Crystal & Space group & System & Functional & Remark & Result & experiment \\
\hline
CSe$_2$ & #205 & - & evGW0@r2SCAN & - & calculated minimum direct energy gap 4.798 eV & - \\
SnTe & #62 & [010]–[001] shear strain: +1.8% & rev-vdW-DF2 & doubtful: the gap is so narrow that the bands may be crossed or inverted & calculated minimum direct energy gap 0.455 eV & unstrained SnTe (Fm-3m): band gap = 0.3 eV (0 K) \\
Sc2Ti2O7 & Fd-3m & at 16 GPa & HSE & - & calculated minimum direct energy gap 3.987 eV & - \\
CaInAlSe$_4$ & #82 & biaxial ε$_∥$ = -1%, (100) plane & OFR2 & - & calculated minimum direct energy gap 2.673 eV & - \\
corundum-type Mg$_4$Ta$_2$O$_9$ & #165 & biaxial ε$_∥$ = -1.5%, (0001) plane & HSE & - & calculated minimum direct energy gap 6.130 eV; E$_{strain}$ 5.936 meV/atom; average in-plane normal stress (+ tensile, − compressive) -5.841 GPa & - \\
HfSn$_2$S$_6$ & - & nanosheet, isotropic in-plane strain of +4.8% & DFT-LDA & - & calculated minimum direct energy gap 1.022 eV & - \\
AlIn2GaP3Sb & Pm & +1.6% biaxial strain in the (001) plane, other dimensions held & r²SCAN & - & calculated minimum direct energy gap 0.723 eV & - \\
hexagonal LiO & - & -4.5% (10$\bar{1}$0) biaxial strain, out-of-plane dimension fixed & QSGW & - & calculated minimum direct energy gap 7.754 eV & unstrained LiO (P63/mmc): optical gap = 3.0 eV (powder, 295 K, UV/Vis diffuse reflectance) \\
Hg$_2$Pb$_2$SSe$_3$ & #156 & - & optB86b-vdW & doubtful: the gap is so narrow that the bands may be crossed or inverted & calculated minimum direct energy gap 0.145 eV & - \\
NaSrHgBi & F-43m & - & HSE & - & calculated minimum direct energy gap 0.621 eV; hole effective mass (harmonic mean over directions) 0.247 m₀ & - \\
Cu$_2$CdSiS$_2$Se$_2$ & #5 & [100]–[010] shear strain: +2.25% & DFT-LDA & - & calculated minimum direct energy gap 0.546 eV & - \\
C7H4F2Se & P21/m & at 1 GPa & HSE06+D3 & - & calculated minimum direct energy gap 1.996 eV & - \\
wurtzite ZnSe & #186 & uniaxial [1$\bar{1}$00] strain of -2.25% & GW (G₀W₀@HSE06) & - & calculated minimum direct energy gap 2.820 eV & unstrained ZnSe (wurtzite, P63mc): band gap = 2.8 eV \\
BaMgAsF & #129 & - & MS0 & - & calculated minimum direct energy gap 1.953 eV & - \\
MgCdHgTe3 & C2221 & - & HSE & doubtful: differences from other cells or methods may come from unequal k-meshes, smearings or other settings & calculated minimum direct energy gap 1.433 eV & - \\
GaS & #166 & biaxial ε$_∥$ = +2%, (10$\bar{1}$0) plane & MN12-SX & - & calculated minimum direct energy gap 2.591 eV & GaS (3-layer polytype, R-3m): band gap = 2.55 eV (film, room-temperature photoluminescence) \\